CrAu₄ [I4/m] / PBEsol+SOC (remark: not the ground state) / near-Fermi-level density of states (DOS, window half-width ≈ 0.2 eV): 0.550 states/eV per atom / maximum atom-resolved spin moment: 3.461 μ_B / highest atom-resolved orbital moment m_L in absolute value: 0.036 μ_B; vs experiment: ordered moment 3.2 μB (Au4X structure, for Cr, literature magnetic measurement)
Pd₂RhSc [P4/mmm] / DFT-PBEsol / volume per atom: 15.0 Å³/atom
CoAlSi [F-43m] / DFT (r2SCAN) / volume per atom: 13.5 Å³/atom
TiVSiC₃ [P3m1], external pressure of 6 GPa / HISS / volume per atom: 11.0 Å³/atom
AgPd₄Sr [F4̄3m] / DFT (r2SCAN) / a-axis lattice constant: 7.620 Å / ρ: 9.327 g/cc / mean nearest-neighbour distance: 2.842 Å / avg. distance from Pd to its 6 NNs: 2.694 Å
AlGa3O4 [P1] / hybrid DFT (HSE06) / calculated energy band gap: 3.18 eV
Cu₃Rh₂IrMg₆ [C2/m] / DFT-PBEsol (remark: without LO-TO splitting) / highest-frequency Γ mode without LO–TO splitting: 337 1/cm
GaSnAgF₆ [P3], ε_biax = +3% in the (0001) plane / DFT (r2SCAN) / strain energy: 7.649 meV atom⁻¹ / mean biaxial stress (tension positive): 2.884 GPa